Simulation summary

With PBEsol, we obtain for In6P4AsSb in P3m1, #156 (at 1.5 GPa) a computed E_g of 0.0 eV.

With HISS, we obtain for L12 Fe3Ga in Pm-3m (+1.5% uniaxial strain along [111], other dimensions held) a computed E_g of 0.0 eV.

Experimentally, ZrSi2 (Cmcm) has a volume of 16.79 Å³/atom (diffraction). With TPSS, we obtain for ZrSi2 in Cmcm, #63 a cell volume per atom of 17 Å³/atom.

Calculations on YGe3 in I4/mmm with MACE-MPA-0 (machine-learned potential) yield a formation energy of -0.4 eV per atom.

With LDA, we obtain for ordered Zr0.5Hf0.5O2 in R-3m, #166 a cell volume per atom of 10 Å³/atom.

Calculations on TaCrW2C3 in R3m with PET-OMat-S (machine-learned potential) yield a formation energy of -0.1 eV per atom.

As measured, unstrained SrTiO3 (Pm-3m) has a band gap of 3.2 eV (298 K). With PBEsol+U, we obtain for cubic SrTiO3 in Pm-3m (+1.2% biaxial strain in the (111) plane) a computed E_g of 2.1 eV.

With PET-OMat-S (machine-learned potential), we obtain for Pd2Ni3GeSi3 in Amm2 a cell volume per atom of 13 Å³/atom.

With PBEsol, we obtain for L10 NiFe (+1.5% uniaxial strain along [110]) an average transverse strain of -0.544 %.

With HISS, we obtain for CuAuBiSn2 in P3m1 (remark: without LO-TO splitting) a highest-frequency Γ mode without LO–TO splitting of 177 cm-1.

Calculations on KRbU2O6 in Fm-3m, #225 (+3% uniaxial strain along [111], other dimensions held) with LDA+U yield a net spin moment of 0.2 μB per atom.

Calculations on CsKMgPb in Amm2 with r²SCAN yield a ρ of 3.715 g/cm3, a mean nearest-neighbour (NN) spacing of 3.401 Å, a unit-cell parameter a of 6.742 Å, a lattice constant b of 11.74 Å, a lattice parameter c of 9.112 Å and a minimum distance from Pb to any other atom of 2.828 Å.

With PBEsol, we obtain for ordered Hg0.25Cd0.75S in R3m, #160 a formation energy of -0.5 eV per atom.

With r²SCAN, we obtain for SrNbNO2 in I4/mcm, #140 a cell volume per atom of 13 Å³/atom.

Calculations on CuGaTi2O6 in R3, #146 with MACE-MPA-0 (machine-learned potential) yield a lowest optical phonon frequency at Γ (imaginary shown as negative) of 76.55 cm-1.

Experiment gives ZrTe (P63/mmc) a volume of 22.49 Å³/atom (diffraction). Calculations on NiAs-type ZrTe with HSE06 yield a cell volume per atom of 24 Å³/atom.